Calculated properties

Crystal	Space group	Case	observed	Method	Remark	Result
WTe2 (tungsten(IV) telluride)	R3m	-	-	DFT (LDA)	-	mean atomic volume 24.3 A^3/atom
SrNbO3	Pm-3m	-	-	SevenNet-0 (machine-learned potential)	-	lowest zone-center optical phonon frequency (negative if imaginary) 82.66 1/cm
BaZnAsI	Pmm2	-	-	PBE+D3(BJ)	doubtful: the gap is so narrow that the bands may be crossed or inverted	calculated smallest direct gap 0.192 eV
CsTlAs2F12	P-1	-	-	DFT-PBE	-	ΔEf -2.29 eV/atom
YVAs2	P4/mmm	-1.5% biaxial strain in the (001) plane	-	DFT-PBEsol	-	electronic DOS in a window of about ±0.4 eV centered on the Fermi energy 0.736 states/eV per atom; highest spin moment of any atom 1.874 μ_B; E(ε) − E(0) 7.354 meV atom⁻¹; mean in-plane normal stress in the tension-positive convention -3.959 GPa
BaCeO2F2	R3m	+0.5% equibiaxial strain in (10-10)	-	PET-OMat-S (machine-learned potential)	-	mean atomic volume 17.0 A^3/atom
Li4Ti2SiGeO10	P-4m2	-	-	HSEsol	-	calculated band gap 5.32 eV
rock-salt scandium(III) nitride	Fm-3m	-	bulk modulus 221 GPa (powder, synchrotron XRD in a diamond anvil cell to 53.9 GPa)	DFT-PBEsol	-	incompressibility 214 GPa
TaSi	Cmmm	-	-	DFT-PBEsol	-	mean atomic volume 15.4 A^3/atom
CaIn2SiGe	I4mm	-	-	SevenNet-0 (machine-learned potential)	-	ΔEf -0.12 eV/atom
Mg2Zn2STe3	Cm	-	-	PET-OMAD-S (machine-learned potential)	-	mean atomic volume 27.8 A^3/atom
CdHgSeTe	R3m	at 2 gigapascals	-	DFT-PBE	-	lowest zone-center optical phonon frequency (negative if imaginary) 21.25 1/cm